Computed values

Measurements on YZn (Pm-3m) find a = 3.56 Å (diffraction). Calculations on CsCl-type YZn with PBEsol yield a unit-cell edge length a of 3.521 Å, a theoretical density of 5.871 g/cm3, a ⟨dNN⟩ of 3.049 Å and a mean Zn–neighbor distance (8 nearest neighbors) of 3.049 Å.